| formula | symmetry | case | experiment | theory | remark | result |
|---|---|---|---|---|---|---|
| Ti4SiGeW2C8 | Cm | - | - | HSE06 hybrid DFT | doubtful: it includes the strain energy of another functional's geometry | formation energy 0.05 eV per atom |
| SrCO3 | P21/m | (010) surface, 10.1 Å film | - | HSE06 hybrid DFT | - | theoretical min. direct gap 5.661 eV |
| ordered In<sub>0.5</sub>Al<sub>0.5</sub>As<sub>0.375</sub>Sb<sub>0.625</sub> | Cm, #8 | - | - | HSE06 hybrid DFT | - | theoretical widest gap in the density of states around E<sub>F</sub> 0.890 eV; theoretical energy gap between occupied and unoccupied states 0.890 eV |
| Al2SeSTe | Cc, No. 9 | - | - | B1WC | - | volume per atom 26.2 Å³ per atom |
| GaAl3P2As2 | P3m1 | (11-20) surface, 9.8 Å film | - | PET-MAD-S 1.6 (machine-learned potential) | - | surface energy σ 0.79 J/m2 |
| Cu<sub>2</sub>La<sub>2</sub>O<sub>3</sub>S | R-3m, #166 | - | - | HSE06 hybrid DFT | - | absorption edge at α = 10 μm⁻¹ 3.918 eV; reflectance R at λ = 589 nm 14.96 %; refractive index at 589 nm 2.262; Im(ñ) at 589 nm 0.000; refractive index at 193 nm 2.265; Im(ñ) at 193 nm 0.985 |
| Al<sub>2</sub>S<sub>6</sub>Y<sub>3</sub> | C2/m, #12 | - | - | HSE06 hybrid DFT | doubtful: it includes the strain energy of another functional's geometry | enthalpy of mixing ΔH<sub>mix</sub> from the C2/m end members Al<sub>5</sub>S<sub>6</sub> and Y<sub>5</sub>S<sub>6</sub> 129.3 meV atom⁻¹ |
| Co<sub>7</sub>Ta | Fm-3m, #225 | neutral cobalt vacancy defect (Vac<sub>Co</sub>) (next to 12 Co), 32-atom cell | - | r²SCAN+rVV10 | doubtful | total magnetization of the cell 37.05 μB |
| Au<sub>2</sub>I<sub>4</sub>RbTl | I222, #23 | (001) slab, 13.0 Å film | - | HISS+SOC | - | theoretical bandgap energy 3.44 eV |
| CoIr | R3m, #160 | - | - | MGGAC | not the ground state | mean density of states in a window of roughly ±0.4 eV centred on E<sub>F</sub> 0.950 states/eV per atom; spin polarisation near the Fermi level -38.63 %; maximum local spin moment 2.155 μB |
| Al<sub>5</sub>CoNi<sub>2</sub>Ru<sub>2</sub> | P4mm, #99 | (110) slab, 6.2 Å film | - | DFT (PBEsol) | - | work function 4.92 eV |
| LaPdCuGa | R3m | (11-20) surface, 8.7 Å film | - | r2SCAN meta-GGA | - | mean density of states in a window of roughly ±0.2 eV centred on E<sub>F</sub> 0.710 states/eV per atom |
| anti-ThCr2Si2-type BiGd<sub>2</sub>O<sub>2</sub> | - | (100) slab, 5.8 Å film | - | HSE06 hybrid DFT | doubtful | spin polarisation near the Fermi level 5.11 % |
| half-Heusler TaCoSn | F-43m | Mo substituting for Ta, 1 in 8 | - | DFT (PBEsol) | - | theoretical widest gap in the density of states around E<sub>F</sub> 0.999 eV; theoretical energy gap between occupied and unoccupied states 0.000 eV |
| B<sub>5</sub>Ir<sub>3</sub>Mo<sub>2</sub> | Imm2, #44 | - | - | HSE06 hybrid DFT | - | mean density of states in a window of roughly ±0.4 eV centred on E<sub>F</sub> 0.254 states/eV per atom |
| Mg3ScZr2 | C2/m | neutral Sc-on-Zr antisite (next to 5 Mg, 1 Sc and 6 Zr), 36-atom cell | - | r²SCAN+D3(BJ) | - | mean density of states in a window of roughly ±0.4 eV centred on E<sub>F</sub> 0.864 states/eV per atom |
| AgCa<sub>8</sub>CuPd<sub>6</sub> | Fmm2, #42 | - | - | PET-OMAD-S (machine-learned potential) | - | arithmetic mean of the Voigt and Reuss shear moduli 19.89 GPa; VRH-averaged elastic modulus E 52.42 GPa; highest Γ-point phonon frequency of the simulation cell 204.6 cm-1; enthalpy of mixing ΔH<sub>mix</sub> from the Pmm2 end members Ca<sub>4</sub>Pd<sub>3</sub>Cu and Ca<sub>4</sub>Pd<sub>3</sub>Ag 1.104 meV atom⁻¹; ν<sub>H</sub> 0.318; isotropic aggregate V<sub>P</sub> 3.814 km/s |
| Ca2CoC2N2 | C2/c | Ni substituting for Co, 1 in 4 | - | HSE06 hybrid DFT | - | mean density of states in a window of roughly ±0.4 eV centred on E<sub>F</sub> 0.136 states/eV per atom |
| SrCuTeF | P4/nmm | - | a = 4.247, c = 9.2 Å (diffraction cell quoted from ICSD entry 183708) | r2SCAN meta-GGA | - | unit-cell parameter a 4.241 angstrom; lattice parameter c 9.202 angstrom |
| Cu2C2N2SeS | Pm | - | - | HISS+SOC | doubtful: it includes the strain energy of another functional's geometry | enthalpy of mixing ΔH<sub>mix</sub> from the R3m end members CuCNS and CuCNSe 1.817 meV atom⁻¹ |
| AlCu<sub>6</sub>Zn<sub>5</sub> | Cmmm, #65 | (010) slab, 12.6 Å film | - | DFT (PBEsol) | - | mean density of states in a window of roughly ±0.2 eV centred on E<sub>F</sub> 0.296 states/eV per atom |
| CoW | P-1, #2 | - | - | r2SCAN meta-GGA | - | theoretical bandgap energy 0.00 eV |
| Os<sub>2</sub>Si<sub>2</sub>Y | I4/mmm, #139 | - | - | BEEF-vdW | - | mean density of states in a window of roughly ±0.4 eV centred on E<sub>F</sub> 0.548 states/eV per atom |
| AsITe | P2<sub>1</sub>/m, #11 | neutral arsenic vacancy defect (Vac<sub>As</sub>), 24-atom cell, from the pure elements | - | r²SCAN+D3(BJ) | - | E<sub>form</sub> 1.59 eV |
| AlGa<sub>2</sub>In<sub>3</sub>Sb<sub>6</sub> | P2, #3 | magnesium substitutional on gallium (Mg<sub>Ga</sub>), 1 in 4 | - | HSE06 hybrid DFT | - | theoretical widest gap in the density of states around E<sub>F</sub> 0.579 eV; theoretical energy gap between occupied and unoccupied states 0.000 eV |
| half-Heusler CoGeNb | - | neutral cobalt interstitial (Co<sub>i</sub>), 48-atom cell | - | r2SCAN meta-GGA | doubtful: the moment doesn't fit the electron count, so bands are partly filled on this k-mesh | theoretical widest gap in the density of states around E<sub>F</sub> 0.806 eV; theoretical energy gap between occupied and unoccupied states 0.000 eV |
| HgZn2Te3 | Pm | Al substituting for Zn (site 4 of 4), 1 in 8 | - | HSE06 hybrid DFT | - | theoretical widest gap in the density of states around E<sub>F</sub> 1.028 eV; theoretical energy gap between occupied and unoccupied states 0.000 eV |
| Al<sub>3</sub>NZr<sub>5</sub> | P6<sub>3</sub>/mcm, #193 | phosphorus substitutional on nitrogen (P<sub>N</sub>), 1 in 4 | - | r2SCAN meta-GGA | - | unit-cell parameter a 8.230 angstrom; lattice parameter c 5.794 angstrom; mean dopant–neighbour distance over the 6 closest atoms 2.542 angstrom; atomic volume change ΔΩ/Ω<sub>0</sub> 2.765 % |
| CoRhW<sub>2</sub> | P1, #1 | - | - | r²SCAN+rVV10 | - | mean density of states in a window of roughly ±0.4 eV centred on E<sub>F</sub> 0.783 states/eV per atom |
| ordered Sc<sub>0.6</sub>In<sub>0.2</sub>Ga<sub>0.2</sub>N | Imm2, #44 | (010) slab, 6.8 Å film | - | HISS | - | conduction band minimum below the vacuum level 2.23 eV |
| ordered Sn<sub>0.0625</sub>Si<sub>0.9375</sub> | Cm, #8 | - | - | SCAN0 | - | theoretical widest gap in the density of states around E<sub>F</sub> 1.125 eV; theoretical energy gap between occupied and unoccupied states 1.125 eV |
| HgMgS<sub>6</sub>Zn<sub>4</sub> | P3m1, #156 | neutral mercury-on-zinc antisite defect (Hg<sub>Zn</sub>) (site 1 of 4), 36-atom cell | - | DFT (PBEsol) | - | theoretical widest gap in the density of states around E<sub>F</sub> 0.912 eV; theoretical energy gap between occupied and unoccupied states 0.912 eV |